Calculated properties

Within hybrid DFT (HSE06), MgCdHg4Te6 in P3m1 (+1.5% biaxial strain in the (0001) plane) is found to have a calculated band-gap energy of 0.36 eV.
Within DFT-LDA, hexagonal gallium monotelluride is found to have a lowest optical-branch frequency at the BZ center (negative for an imaginary mode) of 23.19 cm^-1.
MnP-type nickel monosilicide in Pnma (+2% biaxial strain parallel to (100)) was studied in HSE03 (remark: without LO-TO splitting), where its ω_max(Γ) equals 404 cm^-1. When NiSi (Pnma) is measured, the highest zone-centre phonon is 398 cm⁻¹ (film, Raman scattering at room temperature).
monoclinic GaIn3P3Sb in Cm was studied in PET-OMat-S (machine-learned potential), where its Debye temperature (elastic) equals 259.9 K.
Rb2TiCl2Br4 in C2/m was studied in DFT (r2SCAN) (remark: without LO-TO splitting), where its ω_max(Γ) equals 335 cm^-1.
YAlN2 in P3m1 (-1% biaxial strain in the (10-10) plane) was studied in DD-RSH-CAM, where its calculated band-gap energy equals 3.17 eV.
Within CHGNet 0.3.0 (machine-learned potential), rhombohedral Sr2PdCu in R3m (-1% biaxial strain parallel to (11-20)) (remark: without LO-TO splitting) is found to have an ω_max(Γ) of 146 cm^-1.
cubic manganese hexafluorozirconate (+1% biaxial strain parallel to (001)) was studied in DFT (r2SCAN) (remark: doubtful: two programs disagree under PBEsol), where its lowest optical-branch frequency at the BZ center (negative for an imaginary mode) equals 29.23 cm^-1.
orthorhombic Mg2LaZn2 in Fmmm was studied in optB86b-vdW, where its average DOS within approximately ±0.4 eV of the Fermi level equals 0.791 states/eV per atom.
KIrSe2 in R-3m was studied in DFT (r2SCAN), where its average volume per atom equals 22.9 Å3/atom.
InSb3P2As2 in Cm was studied in DFT (r2SCAN) (remark: doubtful: it relaxed to a cell whose proportions differ from the given one's by over 8%; without LO-TO splitting), where its ω_max(Γ) equals 341 cm^-1.
rhombohedral Al5N2P3 in R3m was studied in PET-OMat-S (machine-learned potential), where its shear modulus (VRH average) equals 51.64 GPa, its Hill-averaged Young's modulus equals 132.2 GPa, its elastic stiffness coefficient c11 equals 163.2 GPa, its elastic stiffness coefficient c12 equals 55.49 GPa, its elastic stiffness coefficient c13 equals 59.97 GPa and its elastic stiffness coefficient c33 equals 241.1 GPa.
Within DFT (PBEsol), hexagonal TiPdAs in P-62m is found to have an average DOS within approximately ±0.2 eV of the Fermi level of 0.918 states/eV per atom, a spin polarization near the Fermi level of 6.08 % and a maximum local spin moment of 0.178 Bohr magnetons.
tetragonal InGaAl2Sb4 in I-4 was studied in DFT (PBEsol), where its average volume per atom equals 30.3 Å3/atom.
orthorhombic Ti3NbIr2 in Cmmm was studied in DFT (PBEsol), where its average DOS within approximately ±0.2 eV of the Fermi level equals 0.533 states/eV per atom, its direction-averaged ωp equals 4.468 eV and its mean ρ0 × λ over crystal directions equals 12.56 10⁻¹⁶ Ω m².
cubic Ca2AlTaO6 in Fm-3m was studied in hybrid DFT (HSE06), where its average volume per atom equals 11.3 Å3/atom.